Calculated properties

When Na4ZnTe2Cl2 (space group I4/mmm) is calculated with r2SCAN+SOC, the density of states within about 0.2 eV of the Fermi level is 0.159 states/eV per atom.
We ran PBEsol on cubic Laves phase Al2Lu (space group Fd-3m, No. 227) and found that its density of states within about 0.2 eV of the Fermi level is 0.619 states/eV per atom, its shear modulus (Hill average) is 67.13 GPa, its Young's modulus (Hill average) is 161.0 GPa, its elastic constant C11 is 192.1 GPa, its elastic constant C12 is 37.81 GPa and its elastic constant C44 is 61.19 GPa.
When In5Te3S2 (space group I4/mmm) is calculated with PBE, the density of states within about 0.2 eV of the Fermi level is 0.397 states/eV per atom.
We ran r²SCAN on LuPdIn (space group P-62m) (+2% biaxial strain in the (0001) plane, other dimensions held) and found that its density of states within about 0.2 eV of the Fermi level is 0.602 states/eV per atom and its mean in-plane stress, positive in tension is 4.301 GPa.
We ran PBEsol on alpha-Co (space group P6_3/mmc, No. 194) (+1.2% (0001) biaxial strain) and found that its density of states within about 0.2 eV of the Fermi level is 0.854 states/eV per atom, its spin polarisation near the Fermi level is -62.39 %, its largest spin moment on one atom is 1.597 μB, its energy relative to the unstrained cell is 4.311 meV/atom and its mean in-plane stress, positive in tension is 5.805 GPa. In the lab, unstrained Co (P63/mmc) shows an ordered moment of 1.71 μB (powder, for Co).
We ran r²SCAN on TaO2 (space group Fm-3m, No. 225) (under 6 GPa pressure) and found that its density of states within about 0.2 eV of the Fermi level is 1.355 states/eV per atom and its mean Fermi velocity is 1.889 10⁵ m/s.
We ran r²SCAN on CuAgLa (space group P-6m2, No. 187) and found that its density of states within about 0.2 eV of the Fermi level is 0.668 states/eV per atom and its mean Fermi velocity is 5.094 10⁵ m/s.
When Ge2Al2Te5 (space group P-3m1, No. 164) (+1.2% (0001) biaxial strain) is calculated with PW91 (remark: doubtful), the density of states within about 0.2 eV of the Fermi level is 0.117 states/eV per atom.
We ran r2SCAN+SOC on W2TiN3 (space group I4/mmm, No. 139) and found that its density of states within about 0.2 eV of the Fermi level is 0.454 states/eV per atom.
We ran PBE on Zn2CuTe3 (space group P3m1, No. 156) (under 2 GPa pressure) and found that its density of states within about 0.2 eV of the Fermi level is 0.378 states/eV per atom.
We ran PBE on BiFeSrBaSe6 (space group F-43m, No. 216) and found that its density of states within about 0.2 eV of the Fermi level is 0.887 states/eV per atom, its spin polarisation near the Fermi level is -18.25 % and its largest spin moment on one atom is 2.687 μB.
When CuNaAs (space group P6_3/mmc, No. 194) (keeping the NaAgAs lattice) is calculated with r²SCAN (remark: doubtful), the density of states within about 0.2 eV of the Fermi level is 0.457 states/eV per atom.
When NbMoAs4 (space group Cm) (+2.4% uniaxial strain along [010], other dimensions held) is calculated with SCAN, the density of states within about 0.2 eV of the Fermi level is 0.472 states/eV per atom.
When Ti2BiLuO6 (space group P4/mmm, No. 123) (under 4 GPa pressure) is calculated with r²SCAN, the density of states within about 0.2 eV of the Fermi level is 0.602 states/eV per atom.
When Zn3Au (space group R-3m, No. 166) is calculated with WC, the density of states within about 0.2 eV of the Fermi level is 0.277 states/eV per atom and the mean Fermi velocity is 10.15 10⁵ m/s.
When cubic perovskite NbSrO3 (space group Pm-3m, No. 221) is calculated with r²SCAN (remark: doubtful), the density of states within about 0.2 eV of the Fermi level is 0.248 states/eV per atom.
We ran PBE on ordered Nb0.25Ta0.75Si (space group Pmmm, No. 47) and found that its density of states within about 0.2 eV of the Fermi level is 0.408 states/eV per atom.
We ran r²SCAN on WTi (space group Imma) and found that its density of states within about 0.2 eV of the Fermi level is 1.099 states/eV per atom and its mean Fermi velocity is 3.502 10⁵ m/s.
When InYN2 (space group P4/mmm, No. 123) (-1% [110] uniaxial strain) is calculated with PBE (remark: doubtful), the density of states within about 0.2 eV of the Fermi level is 0.029 states/eV per atom.
We ran PBE on a two-dimensional (2D) nanosheet of SnVSe4 (remark: doubtful) and found that its density of states within about 0.2 eV of the Fermi level is 0.473 states/eV per atom, its spin polarisation near the Fermi level is 56.38 % and its largest spin moment on one atom is 0.873 μB.
When Sr (space group P6_3/mmc, No. 194) is calculated with LDA, the density of states within about 0.2 eV of the Fermi level is 1.190 states/eV per atom and the mean Fermi velocity is 2.153 10⁵ m/s.
We ran PBE on HgHfNSb (space group P3m1) (on the lattice of HgTiNSb) (remark: doubtful) and found that its density of states within about 0.2 eV of the Fermi level is 0.158 states/eV per atom.
When Cu2ScPS2 (space group I4/mmm, No. 139) is calculated with PBE, the density of states within about 0.2 eV of the Fermi level is 0.740 states/eV per atom.
When CuAg (space group P3m1, No. 156) is calculated with LDA, the density of states within about 0.2 eV of the Fermi level is 0.286 states/eV per atom and the mean Fermi velocity is 11.27 10⁵ m/s.
We ran PBEsol on Ni5Pd3 (space group Pm, No. 6) (-1.2% (001) biaxial strain) and found that its density of states within about 0.2 eV of the Fermi level is 1.917 states/eV per atom, its spin polarisation near the Fermi level is -78.10 %, its largest spin moment on one atom is 0.787 μB, its energy relative to the unstrained cell is 3.706 meV/atom and its mean in-plane stress, positive in tension is -4.476 GPa.
We ran SCAN on Ti4IrAg3 (space group P4/mmm) and found that its density of states within about 0.2 eV of the Fermi level is 1.106 states/eV per atom.
When Zr2SnCGe2 (space group P3m1, No. 156) is calculated with RPBE, the density of states within about 0.2 eV of the Fermi level is 0.550 states/eV per atom.
We ran PBEsol on Ga8ZnNa (space group C2/m, No. 12) (remark: doubtful) and found that its density of states within about 0.2 eV of the Fermi level is 0.284 states/eV per atom.
We ran LDA on ZrSi2 (space group I4/mmm) and found that its density of states within about 0.2 eV of the Fermi level is 0.817 states/eV per atom and its mean Fermi velocity is 4.498 10⁵ m/s.
When BaFe2PbO6 (space group P4/mmm) is calculated with RPBE (remark: doubtful), the density of states within about 0.2 eV of the Fermi level is 0.226 states/eV per atom and the spin polarisation near the Fermi level is -15.06 %.
When NiAs-type MoN (space group P6_3/mmc, No. 194) is calculated with optB88-vdW, the density of states within about 0.2 eV of the Fermi level is 0.884 states/eV per atom and the mean Fermi velocity is 3.304 10⁵ m/s.
When ordered Hf0.4Zr0.4Ti0.2N (space group R-3m, No. 166) is calculated with PBEsol, the density of states within about 0.2 eV of the Fermi level is 0.364 states/eV per atom.